Computed values

Fe₅Al₄Si [P4/mmm] | optB88-vdW | calculated bandgap energy: 0.00 eV
tI16-B₂CO, 10 GPa | PBEsol | calculated bandgap energy: 2.85 eV
CaPdO₃ [Cmcm] | GW (G0W0 from r2SCAN) | calculated bandgap energy: 2.06 eV
K2BaW2O8 [R-3m] | HSE06 | calculated bandgap energy: 6.44 eV
Sr₂RuRhGe₂ [P-4m2] | HSE06 | calculated bandgap energy: 0.00 eV
KMg₄Sb₃ [R-3m] | DD-r2SCANH | calculated bandgap energy: 1.54 eV
NaLaRuH₆ [F-43m], sheared by +2.25% between the [001] and [110] axes | PBEsol | calculated bandgap energy: 2.19 eV
Sr₂AsI [R-3m], under uniaxial strain of -1.5% in the [1-100] direction | evGW0@r2SCAN | calculated bandgap energy: 2.58 eV
Al₄GeO₈ [C2/m] | LDA | calculated bandgap energy: 3.87 eV
Ag₂InGaSe₂Te₂ [C2] | HSE06 | calculated bandgap energy: 1.14 eV
Sr5S4Se [C2/m] | HSE06 | calculated bandgap energy: 3.23 eV
scheelite-type strontium tungsten oxide, +1.5% uniaxial deformation along [110], cell otherwise fixed | PBEsol | calculated bandgap energy: 4.42 eV
NaCu2PSeS3 [Cm] | HSE06 | calculated bandgap energy: 2.77 eV
RuCuAl₂ [P6₃mc] | HSE12s | calculated bandgap energy: 0.00 eV
AgCu₂AsSe₄ [I-42m] | HSE06 (remark: doubtful) | calculated bandgap energy: 0.59 eV
Ag₂TeI₄ [I4/m], +1.6% equibiaxial strain in (100), other strain components zero | HSE06 | calculated bandgap energy: 2.46 eV
zincblende beryllium telluride, under uniaxial strain of -1% in the [001] direction | DD-RSH-CAM | calculated bandgap energy: 2.77 eV [observed: unstrained BeTe (zincblende, F-43m): band gap 2.7 eV]
CsRb₃H₄Se₄ [P1], under uniaxial strain of -2% in the [100] direction | PBEsol | calculated bandgap energy: 2.53 eV
K2AlH5 [P4/mmm] | r2SCAN | calculated bandgap energy: 2.74 eV
Rh4S3OCl4 [P3m1] | r2SCAN+rVV10 | calculated bandgap energy: 1.26 eV
NbTiN₂ [Pmc2₁], cell parameters taken from NbMoN₂ | MS1 | calculated bandgap energy: 0.00 eV
Ba2CaS3 [Immm] | HSEsol | calculated bandgap energy: 3.02 eV
Hf4TiS6Se4 [P3m1], -1% uniaxial strain along [1-100] | CAM-B3LYP | calculated bandgap energy: 3.38 eV
Cd3SSeTe [Imm2] | sX-LDA | calculated bandgap energy: 1.01 eV